formula, space group, case, functional, remark, result, lab value
MgZrGa6, "P4/mmm, no. 123", -, MACE-MPA-0 (machine-learned potential), -, formation energy -0.3 eV/atom, -
HfNbZn2, Fm-3m, -, PBEsol+DMFT, -, largest lasting moment of a d shell in the paramagnet 0.335 μB; largest instantaneous moment of a d shell 1.804 μB; mass enhancement of the quasiparticles 1.152, -
SrAu2Te2, "I4/mmm, no. 139", -, PET-OMAD-S (machine-learned potential), without LO-TO splitting, highest zone-center phonon 126 cm-1, -
Na5AuO2Te, "P4/mmm, no. 123", -, TASK, -, hole mass (harmonic mean over directions) 1.059 m_e, -
GaAl2B2P5, "R3m, no. 160", keeping the GaAl2B2As5 lattice, optB88-vdW, -, calculated band gap 0.8 eV, -
SrCdAsI, "R-3m, no. 166", -, r²SCAN+D3(BJ), -, hole mass (harmonic mean over directions) 0.338 m_e, -
TiTaW2, Pmmm, -, r²SCAN+SOC, -, density of states within about 0.2 eV of the Fermi level 1.171 states/eV per atom; mean Fermi velocity 4.374 10⁵ m/s, -
Lu2O3, "Pbcn, no. 60", -, SevenNet-0 (machine-learned potential), -, volume 13 Å³/atom, Lu2O3 (I213): volume 14.02 Å³/atom (diffraction)